First-principles data

1. monoclinic PtMoS3Se (Pm, #6), 2D sheet, 1 layer thick: rVV10 (remark: doubtful) VBM depth below vacuum 5.80 eV
2. WN (P63mc): DFT-PBEsol mean atomic volume 11.6 Å^3/atom [lab value: WN (P-6m2): volume 10.23 Å³/atom (diffraction)]
3. Sc2AlGaN4 (Cm): DFT-PBE electron band mass 0.41 mₑ
4. HfWC, (11-20) film, about 8 Å thick: DFT-PBEsol workfunction 3.56 eV
5. trigonal Al2InP2As (P3m1, #156), Si atom occupying an As lattice site, on 1 of 9 sublattice sites: r²SCAN+D3(BJ)-ATM (remark: doubtful) net spin magnetic moment per cell 0.500 μ_B, maximum site-projected spin moment 0.057 μ_B
6. trigonal Ti3LiS6 (P-3m1, #164), Hf atom occupying a Ti lattice site (site 2 of 2), on 1 of 9 sublattice sites: PBE+D3(BJ) ΔE_sub -0.62 eV
7. monoclinic Ta2LuLaO8 (C2, #5), Hf atom occupying a Ta lattice site (site 1 of 2), on 1 of 4 sublattice sites: DFT-PBE (remark: doubtful) ΔE_sub 0.90 eV
8. monoclinic SnGeSi14 (Cm, #8): DFT-r2SCAN average distance d_avg from Ge to the 4 nearest atoms 2.405 Å, average distance d_avg from Sn to the 4 nearest atoms 2.525 Å